First-principles data

Mg2SeTe (Pmn21), neutral Se-on-Te antisite, 32-atom cell
functional: DFT-HSE06
theoretical widest gap near the Fermi level: 2.819 eV
theoretical gap between filled and empty levels: 2.819 eV

β-silicon nitride
functional: HSE06@PBE
theoretical band gap: 5.78 eV
measured: Si3N4 (amorphous): band gap 5.0 eV (298 K)

SnTiTe₄ (P3m1, No. 156), Al_Sn, substitution level 1/4
functional: rev-vdW-DF2
remark: doubtful: it includes the strain energy of another functional's geometry
substitution energy: -0.94 eV

Co₃Mo (Pm3̄m, No. 221)
functional: DFT-PBEsol
lattice constant a: 3.548 Å
density: 10.14 g/cm³
mean distance to the nearest neighbour: 2.509 Å
shortest distance between two atoms: 2.509 Å

zinc germanium nitride (ZnGeN₂) (P3m1, No. 156)
functional: RPBE
theoretical gap between filled and empty levels: 0.000 eV

SnSSe (P3m1, No. 156), atomically thin sheet, 3-layer
functional: r²SCAN+rVV10
remark: doubtful
electron affinity: 5.10 eV

cobalt (Co) (Fm3̄m, No. 225), (001) face, 5.2 Å thick film
functional: DFT-PBEsol
density of states within about 0.2 eV of the Fermi level: 1.520 states/eV per atom
spin polarisation near the Fermi level: -79.14 %
largest spin moment on one atom: 1.827 μB

alpha-quartz SiO2 (P3121), (0001) surface, 7.3 Å film
functional: DFT (LDA)
ionization potential: 8.50 eV
measured: SiO2 (amorphous): ionisation energy 9.4 eV

CdZn2O3 (C2), (100) surface, 10.2 Å film
functional: DFT-PBE
mean distance to the nearest neighbour: 1.992 Å
distance between the film's outermost nuclei: 8.495 Å
shortest distance between two atoms: 1.884 Å

MoWTe₄ (P3̄m1, No. 164), V_Te⁰ (site 3 of 4), periodic cell with 36 atoms
functional: rev-vdW-DF2
mean outward shift of the defect site's first shell of neighbours: -0.236 Å
largest shift of a host atom: 0.271 Å

AuNiPdSn (P3m1), (11-20) surface, 6.0 Å film
functional: DFT-r2SCAN
remark: doubtful: the cells may differ in a second way, such as a distortion that only some of them made, so their differences needn't come from the stated change
work function: 4.62 eV

CoNiO₂(112̄0) surface (R3̄m, No. 166), 7.0 Å thick film
functional: DFT-r2SCAN
theoretical band gap: 0.00 eV

zinc-blende ScN (F-43m), (110) surface, 10.3 Å film
functional: DFT-r2SCAN
electron affinity: 1.83 eV

BiSb₃Se₂Te₄ (Pm, No. 6), atomically thin sheet, 2-layer
functional: PBE+D3(BJ)
cleavage energy: 0.44 J/m²

CoSr₂LiN₂ (P4₂/mnm, No. 136)
functional: DFT (LDA)
largest spin moment on one atom: 1.467 μB

CrB-type CaSi (Cmcm), (100) surface, 13.5 Å film
functional: DFT-PBEsol
surface energy: 1.12 J/m²

B₂NP (R3m, No. 160)
functional: DFT-HSE06
theoretical band gap: 1.01 eV

Ga₂InAs₃(010) surface (Cmc2₁, No. 36), 7.1 Å thick film
functional: DFT-PBE
remark: doubtful: it includes the strain energy of another functional's geometry
surface energy: 0.42 J/m²

GeSiO₄(100) surface (C2/m, No. 12), 8.7 Å thick film
functional: DFT-r2SCAN
ionization potential: 6.62 eV

rhombohedral germanium telluride
functional: DFT-PBEsol
lattice constant a: 4.163 Å
lattice constant c: 10.48 Å
density: 6.338 g/cm³
mean distance to the nearest neighbour: 2.829 Å
shortest distance between two atoms: 2.829 Å
measured: a = 4.16, c = 10.677 Å (powder XRD), density 6.14 g/cm³

FeRu (Pm3̄m, No. 221)
functional: DFT-PBE
lattice constant a: 2.960 Å
density: 10.05 g/cm³
mean distance to the nearest neighbour: 2.564 Å
shortest distance between two atoms: 2.564 Å

Hf2Se3Te (P3m1), neutral Te vacancy, 24-atom cell
functional: PBE+D3(BJ)
density of states within about 0.4 eV of the Fermi level: 0.328 states/eV per atom

tetragonal lanthanum oxychloride(100) surface (P4/nmm, No. 129), 4.1 Å thick film
functional: HSE06@PBE
remark: doubtful
theoretical band gap: 6.99 eV

CuNaAs (P6₃/mmc, No. 194)
functional: DFT-r2SCAN
remark: doubtful
density of states within about 0.4 eV of the Fermi level: 0.527 states/eV per atom